NiFe in Pm-3m by MS2 => density of states within about 0.2 eV of the Fermi level 1.056 states/eV per atom, mean Fermi velocity 3.607 10⁵ m/s, spin polarisation near the Fermi level -71.09 %, largest spin moment on one atom 2.856 μB; vs measured: NiFe (alloy, Fm-3m): ordered moment = 2.6 μB (for Fe, neutron diffuse scattering)
InN4Zr3 in Pm-3m, cubic by GGA-PBE => density of states within about 0.2 eV of the Fermi level 0.305 states/eV per atom, shear modulus (Hill average) 105.3 GPa, Young's modulus (Hill average) 270.6 GPa, elastic constant C11 403.4 GPa, elastic constant C12 113.3 GPa, elastic constant C44 84.74 GPa
ordered PtGe0.25Si0.75 in Pm, monoclinic, +1.6% strain along [010], no Poisson relaxation by GGA-PBEsol => density of states within about 0.2 eV of the Fermi level 0.249 states/eV per atom
Se4SnW in P2/m, monoclinic by LDA => density of states within about 0.2 eV of the Fermi level 0.380 states/eV per atom
AgAlCu in Imm2, orthorhombic, ε_[001] = +1%, uniaxial by GGA-PBE => density of states within about 0.2 eV of the Fermi level 0.234 states/eV per atom, mean Fermi velocity 10.89 10⁵ m/s, energy relative to the unstrained cell 0.061 meV/atom, uniaxial stress, positive in tension 0.310 GPa
CdGeSc in P63mc, hexagonal, at the lattice parameters of ScAuGe by GGA-PBE => density of states within about 0.2 eV of the Fermi level 0.577 states/eV per atom
C2In2La3Zr3 in P-4m2, tetragonal, at the lattice parameters of Sr3Zr3In2C2 by r²SCAN => density of states within about 0.2 eV of the Fermi level 0.541 states/eV per atom
BePtS3 in Cmcm, at 4 GPa by GGA-PBE (remark: doubtful) => density of states within about 0.2 eV of the Fermi level 0.089 states/eV per atom
CrN2Ti in P3m1, trigonal, ε_[0001] = +1.5%, uniaxial by r2SCAN+rVV10 => density of states within about 0.2 eV of the Fermi level 0.555 states/eV per atom, mean Fermi velocity 3.532 10⁵ m/s, spin polarisation near the Fermi level 0.26 %, largest spin moment on one atom 2.680 μB
MoRu3Si3Zr2 in Amm2, orthorhombic by r2SCAN+rVV10 => density of states within about 0.2 eV of the Fermi level 0.547 states/eV per atom
mitrofanovite Pt3Te4, +3% equibiaxial strain in (0001) by LDA => density of states within about 0.2 eV of the Fermi level 0.359 states/eV per atom
Au (gold) by WC => density of states within about 0.2 eV of the Fermi level 0.295 states/eV per atom, mean Fermi velocity 13.14 10⁵ m/s
HfRu4Si4Zr in P4/mmm, tetragonal by r²SCAN => density of states within about 0.2 eV of the Fermi level 0.351 states/eV per atom
C3NbTaTi in I4mm, tetragonal by r²SCAN => density of states within about 0.2 eV of the Fermi level 0.321 states/eV per atom
Pr2CuO4 (praseodymium cuprate) in I4/mmm, tetragonal by revTPSS => density of states within about 0.2 eV of the Fermi level 1.001 states/eV per atom, spin polarisation near the Fermi level 92.56 %, largest spin moment on one atom 1.703 μB; vs measured: ordered moment = 0.4 μB (for Cu, neutron diffraction)
N4NbTi2V in R3m, rhombohedral, +3% equibiaxial strain in (10-10) by RPBE => density of states within about 0.2 eV of the Fermi level 0.562 states/eV per atom